compound & space group & theory & volume [Å³/atom] & experiment \\
\hline
Hf₂CuBr & P4/nmm & GGA-PBE & 21.5 & - \\
FeOCl & P42/m & r²SCAN+rVV10 & 15.4 & FeOCl (Pmmn): volume = 16.47 Å³/atom (diffraction) \\
TlCuMnS₂ & Cccm & r²SCAN & 20.6 & - \\
SbTeF & Amm2 & r²SCAN+D4 & 25.9 & - \\
KCuMn₂O₆ & C2/m & r²SCAN+U & 13.7 & - \\
Pb₂CuTeO₆ & I4/m & r²SCAN+rVV10 & 12.8 & - \\
RbAu5 & P6/mmm & r²SCAN & 22.0 & volume = 21.30 Å³/atom (diffraction) \\
La2AsTe & R-3m & GGA-PBE & 31.8 & - \\
CaGdAgS3 & C2/m & r²SCAN+rVV10 & 22.1 & - \\
LaPd₂Ga & Pnma & r²SCAN & 19.9 & - \\
CsCr2F6 & Pnma & r²SCAN+U & 15.4 & - \\
CaCdO2 & P4/mmm & r²SCAN & 13.4 & - \\